PBE gives CrO2Cl2 in Fmm2 a volume of 33.0 Å³/atom. HSE06 gives α-trisilicon tetranitride in P31c a calculated band gap of 6.14 eV. When it is measured, the optical gap is 5.6 eV (powder, diffuse reflectance edge). HSE06 gives CsLaTe2 in R-3m a calculated least direct gap of 2.73 eV. r2SCAN+U predicts that nickel(II) dichromate (NiCr2O7) in P21 (element: Li) has a calculated band gap once filled with Li of 0.90 eV. r²SCAN gives TaMnB in Cmcm a density of 11.22 g/cm³, an energy above competing phases of 90 meV/atom, a cohesive energy of 6.29 eV/atom and a states at Fermi level of 0.47 per eV per atom. r2SCAN+rVV10 predicts that cesium strontium iodide (CsSrI3) in Cmcm has an energy to give off solid I of 2.97 eV per atom and a mass that the first step gives off as I of 42.2 %. r2SCAN+rVV10 gives BaRuVF9 in R3m a formation energy of -2.89 eV/atom. PBE predicts that lutetium disilicide (LuSi2) in I41/amd has a formation energy of -0.48 eV/atom. r²SCAN gives natisite-type Na2TiGeO5 a net magnetic moment of 0.00 μB/atom. PBEsol+DMFT at 600 K gives Li2NiF5 in C2/m (double counting: following, kelvin: 600) a magnetic ions' share of the states at the poorer edge of the gap by DMFT, taken as 0 if there is no gap or a wide band sets it of 56 %. r²SCAN predicts that chalcopyrite CuGaS2 in I-42d has a formation energy of -0.71 eV/atom. r²SCAN gives Hf3GeO8 in I-42m a volume of 10.8 Å³/atom. r²SCAN predicts that Li2PdTl in F-43m has a density of 8.11 g/cm³, an energy above competing phases of -27 meV/atom, a cohesive energy of 2.72 eV/atom and a states at Fermi level of 0.35 per eV per atom. r²SCAN predicts that TlTaB2O6 in Pmn21 has an electronic permittivity by r2SCAN of 3.63. r2SCAN+rVV10 gives ArCr2CF2 in P-3m1 a formation energy of -1.34 eV/atom. PBE predicts that Ti3Mo2C5 in R-3m has a volume of 10.2 Å³/atom. r²SCAN predicts that sodium ferrate(IV) (Na4FeO4) in P-1 has a density of 2.98 g/cm³, an energy above competing phases of -40 meV/atom and a cohesive energy of 3.89 eV/atom. r2SCAN+rVV10 gives Cs2PaTaTe6 in Fm-3m a formation energy of -0.84 eV/atom. PBE predicts that EuAuIn2 in Cmcm has a calculated band gap of 0.00 eV. PBE gives HoAu4 in P21/m (remark: 4f moments left out) a net magnetic moment of 0.00 μB/atom. a Pourbaix diagram (r2SCAN+D4, with tabulated energies of ions and oxides) gives TaSbO3 in F-43m a largest share of its atoms other than O and H that dissolve or leave as gas at pH 1 from −0.7 to 0.7 V of 50 %, a volume of the solids with oxygen that it turns into where it is least stable at pH 1 from −0.7 to 0.7 V, over its own of 0.0 and a largest driving force to decompose in water at pH 1 from −0.7 to 0.7 V of 0.59 eV per atom. r²SCAN predicts that AuIn2 in R-3m has a formation energy of -0.21 eV/atom. As measured, AuIn2 (Fm-3m) has a formation enthalpy of -18 kcal/mol (298.15 K). r²SCAN predicts that NaLiF2 in P-3m1 has a density of 2.81 g/cm³, an energy above competing phases of 85 meV/atom and a cohesive energy of 4.08 eV/atom. PBE predicts that GdIrSn in P-62m has a density of 11.89 g/cm³, an energy above competing phases of -126 meV/atom, a cohesive energy of 5.55 eV/atom and a states at Fermi level of 0.80 per eV per atom. r2SCAN+rVV10 gives NaSO3F·H2O in P21 a net magnetic moment of 0.00 μB/atom. an optimally tuned hybrid with spin-orbit coupling predicts that SrBi2O6 in P63/mcm has a calculated band gap of 3.18 eV. In the lab, SrBi2O6 (P-31m) shows an optical gap of 2.0 eV (diffuse reflectance). r2SCAN+rVV10 gives NaAcTc2O6 in R32 a volume of 12.2 Å³/atom. r2SCANh gives Li7N2Cl in P-3m1 a formation energy of -0.68 eV/atom. r²SCAN gives BaTiFeAs2 in I-4m2 a density of 5.81 g/cm³, an energy above competing phases of 7 meV/atom, a cohesive energy of 4.38 eV/atom and a states at Fermi level of 0.35 per eV per atom. PBE gives BaSnS2 in P21/c a density of 4.37 g/cm³, an energy above competing phases of -17 meV/atom and a cohesive energy of 4.12 eV/atom. Experimentally, it has a density of 4.6298 g/cm³ (monoclinic, X-ray density). r²SCAN predicts that RbCu4Se4 in Cmmm has a formation energy of -0.45 eV/atom. r2SCAN+rVV10 predicts that MgAg3PS in F-43m has a net magnetic moment of 0.00 μB/atom.